Task: estimate the vdW-DF-cx result for hexagonal InNi$_{2}$ (at 3 GPa) (remark: doubtful: the average over energy may be far from the value at the Fermi level itself, and can even change the other way).
Answer: N(E) within ~0.2 eV of E$_{F}$ 0.679 states/eV per atom

Task: estimate the PET-MAD-S 1.6+D3(BJ) (machine-learned potential) result for LiSbBr$_{4}$ (space group No. 166).
Answer: bulk modulus B 33 GPa

Q: What does DFT-PBE give for Pb$_{3}$STe$_{2}$ (space group No. 139) (+2.4% uniaxial strain along [001], other dimensions held)?
A: The computed E$_{g}$ is 0.27 eV.

Q: What does rigid-ion Morse (force field) give for GeZrO$_{4}$ (space group No. 14) (remark: without LO-TO splitting)?
A: The highest-frequency Γ mode without LO–TO splitting is 961 cm^-1.
Experiment gives GeZrO4 (I41/a) a highest zone-centre phonon of 802 cm⁻¹ (powder, Raman spectroscopy).

Q: What does DFT (LDA) give for B$_{2}$NP (space group No. 160) (remark: without LO-TO splitting)?
A: The highest-frequency Γ mode without LO–TO splitting is 1006 cm^-1.

Task: estimate the DFT-PBE result for ordered Hf$_{1.5}$Zr$_{0.5}$N (space group No. 38) (+1.5% biaxial strain in the (100) plane, other dimensions held) (remark: doubtful).
Answer: energy relative to the unstrained structure 9.444 meV atom⁻¹

Q: What does DFT-PBEsol give for AgAsSe2 (space group R-3m) (at 1.5 GPa)?
A: The average volume per atom is 20.2 Å³/atom.
Experimentally, AgAsSe2 (R-3m) at ambient pressure has a volume of 22.54 Å³/atom (diffraction).

Task: estimate the DFT-PBEsol result for hcp Ag (started as hcp).
Answer: polycrystalline longitudinal sound velocity 3.936 km s⁻¹, v$_{t}$ (polycrystal) 1.827 km s⁻¹ and Debye temperature from elastic constants 239.9 K
Experiment gives Ag (Fm-3m) a longitudinal speed of sound of 3.65 km/s (polycrystal, 295 K), a transverse speed of sound of 1.66 km/s (polycrystal) and a Debye temperature of 216 K (from elastic constants, from sound velocities).

Task: estimate the PET-OMat-S (machine-learned potential) result for RuNiGe2 (space group Pmc21).
Answer: lowest zone-center optical phonon frequency (negative if imaginary) 97.92 cm^-1

Task: estimate the PBE+D3 result for BiAu$_{5}$ (space group No. 155) (-0.8% uniaxial strain along [1-100]).
Answer: average volume per atom 19.6 Å³/atom

Task: estimate the DFT-PBE result for IrPdNi6Si8 (space group Pm) (remark: doubtful: it includes the strain energy of another functional's geometry).
Answer: formation energy from the elements -0.50 eV atom⁻¹

Q: What does HSE03 give for VZrS$_{4}$ (space group No. 187) (+0.5% biaxial strain in the (0001) plane)?
A: The net magnetic moment μ is 0.18 μB per atom.